Computed values

Formula & Symmetry & Method & Result & expt. \\
\hline
Fe2ScVO6 & R3 & r2SCAN+U & theoretical density 4.79 g/cc; energy above the convex hull of competing phases 30 meV per atom & - \\
ScCoPdSn(113) surface & P4/nmm & DFT (r2SCAN) & work function 3.92 eV & - \\
Cr5B2 & C2/c & DFT (r2SCAN) & ΔE_f -0.02 eV atom⁻¹ & - \\
Na2CdOF2 & I4/mmm & r2SCAN+rVV10 & modulus of rigidity (G) 43 GPa; E-modulus 109 GPa & - \\
GeRu2O7 & Pnna & r2SCAN+rVV10 & ΔE_f -1.28 eV atom⁻¹ & - \\
Mn3Cu & Pm-3m & DFT (r2SCAN) & incompressibility 89 GPa & - \\
ilmenite-type NaNbO3 & - & DFT (PBEsol) & ΔE_f -2.56 eV atom⁻¹ & NaNbO3 (orthorhombic perovskite, Pbcm): formation enthalpy -1299 kJ/mol (powder, 298 K, oxide melt solution calorimetry with thermochemical cycle) \\
La3NiGe2 & Pnma & DFT (r2SCAN) & maximum on-site magnetic moment 0.11 μ_B; magnetization 0.07 T; absolute spin polarisation at the Fermi level 51 %; energy of the lowest non-ferromagnetic order relative to the ferromagnetic state 15 meV per magnetic atom & - \\
BaHgGe2O6 & C2/c & DFT (r2SCAN) & theoretical density 6.01 g/cc; energy above the convex hull of competing phases 49 meV per atom; cohesive energy 4.57 eV atom⁻¹ & - \\
CuInO3 & Pnma & r2SCAN+U & magnetic moment per atom 0.00 μ_B/atom & - \\
V11Mn8Al5 & C2/m & DFT (PBEsol) & theoretical density 6.38 g/cc; energy above the convex hull of competing phases 103 meV per atom; DOS(E_F) 0.81 per eV per atom & - \\
SrPbHf2O6 & R3 & DFT (r2SCAN) & volume 13.9 Å^3/atom & - \\